Sr3Mo2O9 (R-3c)
functional: DFT-LDA
density: 5.701 g/cm³
mean distance to the nearest neighbour: 2.029 Å
lattice constant a: 9.570 Å
lattice constant c: 13.19 Å
mean distance from the Mo site to its 3 nearest neighbours: 1.791 Å

perovskite-type GdRh3B, uniaxial ε_[001] = -3.6%, ε⊥ = 0
functional: GGA-PBEsol
density of states within about 0.2 eV of the Fermi level: 0.658 states/eV per atom
spin polarisation near the Fermi level: 0.14 %
largest spin moment on one atom: 6.802 μB
energy relative to the unstrained cell: 23.92 meV/atom
uniaxial stress, positive in tension: -15.36 GPa

TaNbC2 (C2)
functional: MS2
remark: doubtful: it includes the strain energy of another functional's geometry
formation energy: -0.60 eV/atom

cubic perovskite barium zirconate, at a pressure of 3 GPa
functional: GGA-PBE
lattice constant a: 4.201 Å
density: 6.193 g/cm³
mean distance to the nearest neighbour: 2.275 Å
shortest distance from Ba to its first shell of neighbours: 2.971 Å
longest distance from Ba to its first shell of neighbours: 2.971 Å
change in volume: -1.901 %
measured: BaZrO3 (Pm-3m) at ambient pressure: a = 4.19 Å; BaZrO3 (cubic, Pm-3m) at ambient pressure: density = 6.26 g/cm³ (theoretical density)

Al4TeSeS2 (P3m1)
functional: PBE+D3(BJ)
volume: 24.3 Å³/atom

TaNb3Se8 (C2/m), at a pressure of 5 GPa
functional: BLYP
density of states within about 0.4 eV of the Fermi level: 0.706 states/eV per atom

SnGe (P63/mmc)
functional: GGA-PBEsol
bulk modulus: 53 GPa

NaSbTe2 (P3m1)
functional: GGA-PBEsol
calculated smallest direct gap: 0.440 eV
measured: NaSbTe2 (alloy, Fm-3m): band gap = 0.47 eV